OFR2 predicts that Sc$_{2}$GeSb (R$\bar{3}$m) has a volume of 23 Å³ per atom.
MACE-MPA-0 (machine-learned potential) gives ScAuS2 (R3m) a volume of 21 Å³ per atom.
vdW-DF gives zinc-blende MgSe (F-43m) (+1.5% biaxial strain in the (001) plane) a volume of 28 Å³ per atom.
r2SCAN+D3(BJ) predicts that LiH$_{4}$WNS$_{4}$ (I$\bar{4}$) has a volume of 17 Å³ per atom.
DFT-HSE06 predicts that MnSb2 (I4/mcm) has a volume of 23 Å³ per atom.
DFT-PBEsol predicts that Ga$_{2}$Al$_{5}$N$_{7}$ (R3m) has a volume of 11 Å³ per atom.
r2SCAN+rVV10 predicts that CuInSn (P4/nmm) has a volume of 21 Å³ per atom.
SCAN gives B2 PdCu (Pm$\bar{3}$m) ((111) biaxial strain, ε = -0.5%) a volume of 13 Å³ per atom. When unstrained PdCu (Pm-3m) is measured, the volume is 13.34 Å³/atom (diffraction).
DFT-r2SCAN gives CdZn$_{2}$Se$_{3}$ (Imm2) (at 2 GPa) a volume of 24 Å³ per atom.
TM gives SiSn (I2$_{1}$3) a volume of 22 Å³ per atom.
vdW-DF2 gives Rb$_{3}$SbSe$_{4}$ (I$\bar{4}$3m) a volume of 39 Å³ per atom.
DFT-HSE06 predicts that HgO2 (Pa-3) (at 10 GPa) has a volume of 13 Å³ per atom. Experimentally, HgO2 (Pbca) at ambient pressure has a volume of 14.62 Å³/atom (diffraction).
PET-MAD-S 1.6+D3(BJ) (machine-learned potential) gives Cd3Hg2Zn3S8 (P3m1) (at 1.5 GPa) a volume of 22 Å³ per atom.
r2SCAN+SOC predicts that CsPSSe$_{2}$ (Immm) (uniaxially strained by +0.8% along [100]) has a volume of 34 Å³ per atom.
DFT (LDA) gives GaBNAs (P$\bar{6}$m2) ((0001) biaxial strain, ε = -0.5%) a volume of 15 Å³ per atom.
vdW-DF2 gives Zn$_{2}$Si (Fm$\bar{3}$m) a volume of 19 Å³ per atom.